* GaCdAsS (R3m), (11-20) slab, 8.1 Å thick: DFT-LDA electron affinity χ 4.24 eV
* Al3CuY2 (P3m1): hybrid DFT (HSE06) calculated band-gap energy 0.00 eV
* HfTlS2F (P2_1/m), (010) slab, 7.3 Å thick: DFT (PBEsol) calculated minimum vertical band gap 2.379 eV
* Nb3Si5C8 (P3m1): BEEF-vdW average DOS within approximately ±0.4 eV of the Fermi level 0.351 states/eV per atom
* Zr2MoN3 (P2_1/m): rev-vdW-DF2 average DOS within approximately ±0.4 eV of the Fermi level 0.370 states/eV per atom
* CoGe (Pnma): MGGAC calculated band-gap energy 0.00 eV [experimental value: CoGe (P213): band gap 0 eV (metallic, no gap)]
* AgCo2 (P-3m1), (10-10) slab, 4.5 Å thick: DFT (PBEsol) magnetic moment 1.14 Bohr magnetons per atom
* GaRu2Sc3 (P4/mmm): HISS volume per atom 17.0 Å³/atom
* Zr3As2 (Pnma), (001) slab, 10.1 Å thick: DFT (r2SCAN) average DOS within approximately ±0.2 eV of the Fermi level 0.699 states/eV per atom
* LiBa3Ta2O9 (P-3m1), neutral B interstitial, 30-atom cell, from the pure elements: DFT (PBEsol) ΔE_f -4.01 eV
* InCsBr2 (C2/c), (001) slab, 6.7 Å thick: DFT (PBEsol) average nearest-neighbor distance ⟨d_NN⟩ 3.063 Å, film thickness measured between the outermost atomic centers 3.710 Å, shortest interatomic distance d_min 2.900 Å
* Ba2SrS3 (Immm), (001) surface, 13.2 Å film: DFT-LDA electron affinity χ 2.12 eV